aluminium antimonide (AlSb) | PBEsol | lattice constant a: 6.168 Å | calculated density: 4.209 g/cc | ⟨dNN⟩: 2.671 Å | average distance from Sb to its 4 nearest neighbors: 2.671 Å; vs experiment: a = 6.1 Å (298 K), density = 4.22 g/cm³ (zincblende)
Na3As-type trisodium phosphide, ε_biax = +2% in the (0001) plane | PBEsol | lattice constant a: 5.014 Å | unit-cell edge length c: 8.717 Å | calculated density: 1.749 g/cc | ⟨dNN⟩: 2.872 Å | minimum first-shell coordination distance d_min of Na: 2.865 Å | d_max from Na to its first coordination shell: 3.257 Å; vs experiment: unstrained Na3P (P63/mmc): a = 4.951, c = 8.787 Å (165 K, diffraction); unstrained Na3P (hexagonal, P63/mmc): density = 1.74 g/cm³ (calculated density)
AlB2-type scandium diboride [P6/mmm] | PBEsol | lattice constant a: 3.126 Å | unit-cell edge length c: 3.484 Å | calculated density: 3.749 g/cc | ⟨dNN⟩: 2.039 Å | minimum first-shell coordination distance d_min of B: 1.805 Å | d_max from B to its first coordination shell: 1.805 Å; vs experiment: a = 3.15, c = 3.52 Å (diffraction), density = 3.67 g/cm³ (AlB2 type, 298 K)
half-Heusler ScNiSb [F-43m], -0.5% biaxial strain in the (111) plane | PBEsol | lattice constant a: 6.022 Å | calculated density: 6.855 g/cc | ⟨dNN⟩: 2.604 Å | minimum first-shell coordination distance d_min of Sc: 2.604 Å | d_max from Sc to its first coordination shell: 2.621 Å | strain perpendicular to the (111) plane: 0.331 %; vs experiment: unstrained ScNiSb (F-43m): a = 6.07 Å (X-ray diffraction)
ordered Ge0.5Si0.5C [P-4m2], uniaxial strain ε = -1% along [001] | PBEsol | lattice constant a: 3.164 Å | unit-cell edge length c: 4.408 Å | calculated density: 4.695 g/cc | ⟨dNN⟩: 1.911 Å | minimum first-shell coordination distance d_min of C: 1.894 Å | d_max from C to its first coordination shell: 1.963 Å
Ti2CS MAX phase, under 5 GPa | PBEsol | lattice constant a: 3.139 Å | unit-cell edge length c: 11.06 Å | calculated density: 4.918 g/cc | ⟨dNN⟩: 2.207 Å | minimum first-shell coordination distance d_min of S: 2.456 Å | d_max from S to its first coordination shell: 2.456 Å; vs experiment: Ti2CS (Ti2CS type, P63/mmc) at ambient pressure: density = 4.644 g/cm³ (298 K, theoretical density); Ti2CS (MAX phase, P63/mmc) at ambient pressure: a = 3.21, c = 11.22 Å
lanthanum aluminum germanide (LaAlGe) [I41md] | PBEsol | lattice constant a: 4.309 Å | unit-cell edge length c: 14.75 Å | calculated density: 5.787 g/cc | ⟨dNN⟩: 2.726 Å; vs experiment: a = 4.339, c = 14.821 Å (tetragonal, ordered alpha-ThSi2 derivative, single crystal, 300 K, powder XRD)
LaAuGe [P63mc] | r2SCAN | lattice constant a: 4.490 Å | unit-cell edge length c: 8.216 Å | calculated density: 9.457 g/cc | ⟨dNN⟩: 2.804 Å | minimum first-shell coordination distance d_min of Ge: 2.607 Å | d_max from Ge to its first coordination shell: 2.607 Å; vs experiment: a = 4.462, c = 8.161 Å (diffraction)
B1 barium monoselenide | PBEsol | lattice constant a: 6.557 Å | calculated density: 5.096 g/cc | ⟨dNN⟩: 3.279 Å; vs experiment: a = 6.6 Å, density = 4.937 g/cm³
CsCl-type ScCu | PBEsol | lattice constant a: 3.213 Å | calculated density: 5.433 g/cc | ⟨dNN⟩: 2.782 Å | average distance from Sc to its 8 nearest neighbors: 2.782 Å; vs experiment: a = 3.256 Å (CsCl type, 298 K)
Ge2SiC [P-4m2], ε_biax = +1.5% in the (001) plane | r2SCAN | lattice constant a: 3.623 Å | unit-cell edge length c: 5.099 Å | calculated density: 4.598 g/cc | ⟨dNN⟩: 2.166 Å | minimum first-shell coordination distance d_min of Ge: 2.111 Å | d_max from Ge to its first coordination shell: 2.330 Å
aluminium arsenide (AlAs), ε_biax = -1% in the (111) plane | PBEsol | lattice constant a: 5.654 Å | calculated density: 3.746 g/cc | ⟨dNN⟩: 2.445 Å | minimum first-shell coordination distance d_min of As: 2.445 Å | d_max from As to its first coordination shell: 2.458 Å | strain perpendicular to the (111) plane: 0.550 %; vs experiment: unstrained AlAs (F-43m): density = 3.79 g/cm³ (298 K); unstrained AlAs (sphalerite, F-43m): a = 5.662 Å (298 K)
2H-copper(I) gallium oxide | PBEsol | lattice constant a: 2.969 Å | unit-cell edge length c: 11.42 Å | calculated density: 6.294 g/cc | ⟨dNN⟩: 1.880 Å; vs experiment: CuGaO2 (R-3m): density = 6.034 g/cm³ (X-ray)
Au2Bi [Fd-3m], at 4 GPa | PBEsol | lattice constant a: 7.864 Å | calculated density: 16.47 g/cc | ⟨dNN⟩: 2.940 Å | minimum first-shell coordination distance d_min of Au: 2.780 Å | d_max from Au to its first coordination shell: 2.780 Å | ΔV/V: -2.934 %; vs experiment: Au2Bi (maldonite (Cu2Mg type), Fd-3m) at ambient pressure: a = 7.958 Å (298 K, X-ray diffraction), density = 15.891 g/cm³ (298 K, X-ray diffraction)
antifluorite dipotassium selenide, under 1 GPa | PBEsol | lattice constant a: 7.459 Å | calculated density: 2.515 g/cc | ⟨dNN⟩: 3.230 Å | minimum first-shell coordination distance d_min of K: 3.230 Å | d_max from K to its first coordination shell: 3.230 Å | ΔV/V: -4.877 %; vs experiment: K2Se (antifluorite, Fm-3m) at ambient pressure: a = 7.692 Å; K2Se (cubic, Fm-3m) at ambient pressure: density = 2.29 g/cm³ (298 K)
B2 rhodium aluminide [Pm-3m], under 3 GPa | PBEsol | lattice constant a: 2.958 Å | calculated density: 8.331 g/cc | ⟨dNN⟩: 2.562 Å | minimum first-shell coordination distance d_min of Al: 2.562 Å | d_max from Al to its first coordination shell: 2.562 Å | ΔV/V: -1.351 %; vs experiment: RhAl (CsCl type, Pm-3m) at ambient pressure: a = 2.99 Å; RhAl (Pm-3m) at ambient pressure: density = 8.1 g/cm³ (X-ray)
ZnSiN2 [P3m1], at 4.5 GPa | PBEsol | lattice constant a: 3.019 Å | unit-cell edge length c: 5.175 Å | calculated density: 4.939 g/cc | ⟨dNN⟩: 1.771 Å | minimum first-shell coordination distance d_min of N: 1.647 Å | d_max from N to its first coordination shell: 2.054 Å
gamma-CuTi-type ZrAg, uniaxial strain ε = +3.6% along [110] | PBEsol | lattice constant a: 3.508 Å | unit-cell edge length c: 6.402 Å | calculated density: 8.399 g/cc | ⟨dNN⟩: 2.863 Å | minimum first-shell coordination distance d_min of Zr: 2.879 Å | d_max from Zr to its first coordination shell: 3.508 Å; vs experiment: unstrained ZrAg (B11, P4/nmm): a = 3.471, c = 6.603 Å
hcp elemental magnesium [P63/mmc] | r2SCAN | lattice constant a: 3.182 Å | unit-cell edge length c: 5.115 Å | calculated density: 1.800 g/cc | ⟨dNN⟩: 3.149 Å | average distance from Mg to its 12 nearest neighbors: 3.166 Å; vs experiment: a = 3.209, c = 5.211 Å (hcp, 298 K), density = 1.74 g/cm³ (hex)
Ru3Pt [P-6m2] | PBEsol | lattice constant a: 2.711 Å | unit-cell edge length c: 8.652 Å | calculated density: 15.02 g/cc | ⟨dNN⟩: 2.618 Å
KNa2Sb [Fm-3m], under 3 GPa | PBEsol | lattice constant a: 7.398 Å | calculated density: 3.393 g/cc | ⟨dNN⟩: 3.204 Å | minimum first-shell coordination distance d_min of K: 3.204 Å | d_max from K to its first coordination shell: 3.204 Å | ΔV/V: -10.82 %; vs experiment: KNa2Sb (Fm-3m) at ambient pressure: a = 7.727 Å (X-ray diffraction)
WMoC [R3m] | PBEsol | lattice constant a: 2.957 Å | unit-cell edge length c: 14.48 Å | calculated density: 13.25 g/cc | ⟨dNN⟩: 2.108 Å
In2S3 [R-3c] | PBEsol | lattice constant a: 6.574 Å | unit-cell edge length c: 17.61 Å | calculated density: 4.925 g/cc | ⟨dNN⟩: 2.558 Å; vs experiment: a = 6.561, c = 17.57 Å (diffraction); In2S3 (I41/amd): density = 4.63 g/cm³
cubic caesium potassium antimonide, under 3 GPa | PBEsol | lattice constant a: 8.134 Å | calculated density: 4.108 g/cc | ⟨dNN⟩: 3.522 Å | minimum first-shell coordination distance d_min of K: 3.522 Å | d_max from K to its first coordination shell: 3.522 Å | ΔV/V: -14.01 %; vs experiment: CsK2Sb (DO3 type, cubic, Fm-3m) at ambient pressure: a = 8.61 Å